First-principles data

Task: estimate the DFT (PBEsol) result for CuSbTe2 (copper antimony ditelluride) in P-4m2.
Answer: calculated bandgap energy 0.00 eV

Task: estimate the GW (G0W0 from PBE) result for W2Se3Te in P3m1 (remark: doubtful).
Answer: calculated bandgap energy 0.62 eV

Task: estimate the PBE0@PBE result for ZnSnO3 (zinc tin trioxide) in C2/m (under biaxial strain of +1.6% in the (100) plane, other dimensions fixed).
Answer: calculated bandgap energy 2.92 eV
Measurements on unstrained ZnSnO3 (R-3) find an optical gap of 3.7 eV (at an unstated temperature, by optical absorption).

Task: estimate the HSE06 hybrid DFT result for InGaN2 in P3m1.
Answer: calculated bandgap energy 1.43 eV
Measurements on In0.5Ga0.5N (alloy, wurtzite, P63mc) find a band gap of 1.75 eV (film, 295 K, optical absorption).